Computed values

r²SCAN gives GaAlAsSb [R3m] (remark: without LO-TO splitting) a highest zone-center phonon frequency of 365 cm-1.
r²SCAN gives orthorhombic KAuS [Cmcm, #63] a density of 5.380 g/cm³, a mean distance to the nearest neighbour of 2.617 Å, a lattice constant a of 6.320 Å, a lattice constant b of 7.848 Å, a lattice constant c of 6.674 Å and a mean distance from the K site to its 13 nearest neighbours of 3.560 Å. Measurements on it find a = 6.304, b = 7.85, c = 6.52 Å (diffraction, on the paper's own axes).
LDA gives ZrSn2S2Se4 [P3m1] a volume of 23.5 Å³/atom.
GGA-PBEsol gives TlK4CuO2S [P4/mmm] a formation energy of -0.92 eV/atom.
PBEsol+U predicts that Be2ZnHgS4 [P-42m] has a volume of 17.7 Å³/atom.
WC predicts that orthorhombic HfPtSi [Imm2, #44] (remark: doubtful: it includes the strain energy of another functional's geometry) has an energy relative to the F-43m structure of -51.70 meV/atom.
r²SCAN predicts that chalcopyrite-type CuPN2 (-1.2% uniaxial strain along [001]) has a lattice constant a of 4.482 Å, a lattice constant c of 7.599 Å, a density of 5.332 g/cm³, a mean distance to the nearest neighbour of 1.759 Å, a shortest distance from Cu to its first shell of neighbours of 2.099 Å and a longest distance from Cu to its first shell of neighbours of 2.099 Å. Measurements on unstrained CuPN2 (I-42d) find a = 4.503, c = 7.616 Å (powder X-ray diffraction).
HSE06 gives hexagonal ordered Nb2CSi0.5Sn0.5 [P-6m2, #187] (on the lattice of Hf4C2SiSn) a density of states within about 0.2 eV of the Fermi level of 0.437 states/eV per atom.
r2SCAN+D3(BJ) predicts that orthorhombic iodine trifluoride [Cmc2_1, #36] (at 1 GPa) has a volume of 16.4 Å³/atom.
r²SCAN predicts that cubic AgSn2 [Fm-3m, #225] (on the lattice of CuSn2) has a lowest optical phonon at the zone centre (negative if imaginary) of 128.1 cm⁻¹.
HSEsol predicts that monoclinic TaNb2W3 [P2/m, #10] has a density of states within about 0.4 eV of the Fermi level of 0.624 states/eV per atom.
GGA-PBEsol predicts that tetragonal K2MgGeO4 [I-4, #82] has an elastic constant C13 of 47.58 GPa, an elastic constant C33 of 52.88 GPa, an elastic constant C44 of 33.53 GPa, a Poisson's ratio (Hill average) of 0.310, a longitudinal speed of sound in a polycrystal of 5.299 km/s and a transverse speed of sound in a polycrystal of 2.779 km/s.
SevenNet-0 (machine-learned potential) gives rhombohedral Sn2AsTe [R-3m, #166] an elastic constant C44 of 34.95 GPa, a Poisson's ratio (Hill average) of 0.252, a longitudinal speed of sound in a polycrystal of 3.276 km/s, a transverse speed of sound in a polycrystal of 1.887 km/s and an elastic Debye temperature of 204.6 K.
GGA-PBEsol gives trigonal ZnNbF6 [P312, #149] (at 5 GPa) a density of states within about 0.2 eV of the Fermi level of 1.314 states/eV per atom.
r²SCAN gives monoclinic KRbNa2ZrTe4 [P2, #3] a theoretical smallest direct gap of 2.087 eV.
r²SCAN predicts that triclinic AgCuCdSnSeS3 [P1, #1] has a formation energy of -0.48 eV/atom.
r²SCAN predicts that LaTi5Al4 [P4/mmm] has a density of states within about 0.2 eV of the Fermi level of 1.000 states/eV per atom.
r2SCAN+rVV10 gives cubic MnPd2Sn [Fm-3m, #225] a volume of 16.1 Å³/atom. When MnPd2Sn (Fm-3m) is measured, the volume is 16.25 Å³/atom (diffraction).
HSE06 gives monoclinic ordered AuAlS0.5Se1.5 [C2, #5] a mean distance from the Au site to its 4 nearest neighbours of 2.716 Å.
HSE06 gives tetragonal Ba2TaO4 [I4/mmm, #139] (at 2 GPa) a lowest optical phonon at the zone centre (negative if imaginary) of 89.17 cm⁻¹.
HSE06+D3(BJ) predicts that V2TiReS8 [Pmm2] has a volume of 16.4 Å³/atom.
r²SCAN predicts that cubic CaLaCuGa [F-43m, #216] has a formation energy of -0.35 eV/atom.
HISS predicts that Ge5C3 [R3m] has a density of states within about 0.2 eV of the Fermi level of 0.108 states/eV per atom.
HSE06 gives cubic PtMgIn [F-43m, #216] a volume of 21.2 Å³/atom.